DFT results

Compound & Space group & System & Method & Remark & Result & expt. \\
\hline
rock-salt BaO & - & +0.5% (001) biaxial strain & PBEsol & doubtful: two programs disagree under PBEsol; without LO-TO splitting & top optical phonon 111 cm-1 & unstrained BaO (Fm-3m): highest zone-centre phonon 146 cm⁻¹ (infrared TO mode) \\
Be₂Zn₃Se₄Te & R3m, rhombohedral & -3% (11-20) biaxial strain & PBEsol+U & - & volume 20.0 Å³/atom & - \\
PtPd₂Ga & Fmmm, orthorhombic & - & r²SCAN & - & energy of formation -0.49 eV/atom & - \\
RhCuAl₂ & P4/mmm, tetragonal & - & PBEsol & - & transverse speed of sound in a polycrystal 3.223 km/s; elastic Debye temperature 455.7 K & - \\
TiWPtAl₅ & Pmm2, orthorhombic & - & r2SCAN+rVV10 & - & volume 15.0 Å³/atom & - \\
Mg₂GaPN₄ & Pmn2₁, orthorhombic & - & r²SCAN & - & volume 11.0 Å³/atom & - \\
KBa₂SbO₅ & Immm, orthorhombic & at the lattice parameters of KBa₂BiO₅ & revPBE0 & - & calculated band gap 4.53 eV & - \\
RbK₂Br₃ & P-3m1, trigonal & at the lattice parameters of RbK₂I₃ & GW (G0W0 from HSE06) & - & calculated smallest direct gap 7.085 eV & - \\
Na₂SnCl₄F₂ & C2/m, monoclinic & - & PBEsol & - & highest zone-centre vibration of the computed cell 458.5 cm⁻¹ & - \\
Sn₄C₅ & I4/m, tetragonal & - & HSE06 & - & energy of formation 1.89 eV/atom & - \\
ZrCuSiAs-type CeCuOSe & P4/nmm, tetragonal & at the lattice parameters of CeCuOTe & PBEsol & - & mean distance to the nearest neighbour 2.452 Å; mean distance from the Se site to its 4 nearest neighbours 2.545 Å & - \\
B₂AsP & P-4m2, tetragonal & SL with (m, n) = (3, 3) & PBEsol & doubtful & mean electronic relative permittivity 9.606; long-wavelength refractive index (mean over directions) 3.099 & - \\
Ti6CuTe2 & P-62m & - & PBEsol & - & energy of formation -0.41 eV/atom & - \\
ordered In₀.₅Ga₀.₅P & Cmmm, orthorhombic & under 3 GPa pressure & r²SCAN & - & volume 23.2 Å³/atom & - \\
BaAgP & P6₃/mmc, hexagonal & - & PBEsol & - & bulk modulus 59 GPa & - \\
NaTlIn₂Cl₄ & P2/m, monoclinic & - & PBEsol & - & energy of formation -1.06 eV/atom & - \\
NbTiS4 & P-1 & - & HISS & - & density of states within about 0.4 eV of the Fermi level 0.324 states/eV per atom & - \\
Ca₂AuCu & Amm2, orthorhombic & - & PBEsol & - & phonon-limited resistivity at 300 K 11.6 μΩ cm & - \\
CdIn₂SiO₆ & R3, rhombohedral & - & HSE06 & - & energy of formation -1.79 eV/atom & - \\
Co₆Zn₃Si₂Ge & Cmmm, orthorhombic & - & MACE-MPA-0 (machine-learned potential) & - & energy of formation -0.28 eV/atom & - \\
TiNb₂Si₂C₅ & P3m1, trigonal & - & HSEsol & - & density of states within about 0.2 eV of the Fermi level 0.324 states/eV per atom & - \\
stannite Cu₂MnSnS₄ & - & +1% (110) biaxial strain & r²SCAN & - & lowest optical phonon at the zone centre (negative if imaginary) 72.14 cm⁻¹ & - \\
In₄Al₂NSb₃As₂ & Pm, monoclinic & - & PBEsol & - & bulk modulus 57 GPa & - \\
Ag2CdSnS4 & Pm & +3% uniaxial strain along [100] & PBEsol & - & energy relative to the unstrained cell 3.952 meV/atom; uniaxial stress, positive in tension 1.809 GPa & - \\
Bi₃SbSe₂Te₄ & R3m, rhombohedral & uniaxial strain ε = +1.5% along [1-100] & rVV10 & without LO-TO splitting & top optical phonon 157 cm-1 & - \\
Eu2O2Se & P-3m1 & - & r²SCAN & - & density of states within about 0.2 eV of the Fermi level 0.858 states/eV per atom; spin polarisation near the Fermi level 94.20 %; largest spin moment on one atom 6.150 μB & - \\
Lu₂Ge₂O₇ & C2/m, monoclinic & - & SevenNet-l3i5 (machine-learned potential) & - & volume 13.8 Å³/atom & Lu2Ge2O7 (P41212): volume 12.57 Å³/atom (diffraction) \\
ordered PbZnSe₁.₅Te₀.₅ & R3m, rhombohedral & at the lattice parameters of Cd₂Zn₂Se₃Te & HSE06 & - & calculated smallest direct gap 1.448 eV & - \\
Zr₄PdAu & Cmmm, orthorhombic & - & EAM (force field) & without LO-TO splitting & top optical phonon 182 cm-1 & - \\
BaPdCuSi & R3m, rhombohedral & - & MS-B86bl & - & energy of formation -0.45 eV/atom & - \\
La2IrAg & P4/mmm & - & HSE06 & - & bulk modulus 79 GPa & - \\
MgAcSnBr & R-3m & - & r2SCAN+D3(BJ) & - & mean electron mass 0.46 m_e & - \\